DFT results

In the lab, Ga2Te5 (I4/m) shows a smallest direct gap of 1.36 eV (film, optical absorption corrected for scattering). At the r²SCANh level, Ga2Te5 in Cmc21, no. 36 (-0.8% [100] uniaxial strain) shows a theoretical smallest direct gap of 1.484 eV.

According to LDA, Sc3Pd4Zn2 in C2/m, no. 12 has a D(E) averaged from about 0.2 eV below to about 0.2 eV above EF of 0.520 states/eV per atom.

Measurements on BaNb7O9 (P4/mmm) find a volume of 12.86 Å³/atom (diffraction). According to HSE06, BaNb7O9 in P4/mmm, no. 123 has an atomic volume of 12.7 Å³ per atom.

According to PBEsol, BaGa2SnO6 in P4/mmm, no. 123 has an atomic volume of 11.6 Å³ per atom.